First-principles data

Task: estimate the DFT-HSE06 result for RuNiPtIn (F-43m, No. 216).
Answer: DOS near EF (about ±0.2 eV) 0.284 states/eV per atom, spin polarization near the Fermi level 3.48 % and largest atomic spin magnetic moment 1.735 μB

Task: estimate the G0W0+BSE result for AgS2TaO7 (Cmcm, No. 63).
Answer: Eb^exc of the direct-exciton ground state 0.802 eV, R at 589 nm 11.00 % and RI at 589 nm 1.993

Task: estimate the DFT-PBEsol result for Nb3Ru5Cu4 (Pmmm, No. 47).
Answer: DOS near EF (about ±0.4 eV) 0.657 states/eV per atom, Voigt–Reuss–Hill shear modulus 101.7 GPa, Young's modulus (Voigt–Reuss–Hill average) 267.6 GPa, νH 0.316, longitudinal sound velocity vl (polycrystalline) 5.991 km/s and speed of sound (shear waves, polycrystal) 3.107 km/s

Q: What does rVV10 give for tantalum dioxide (Fmm2, No. 42)?
A: The V/N is 12.8 A^3/atom.
When TaO2 (I41/a) is measured, the volume is 11.31 Å³/atom (diffraction).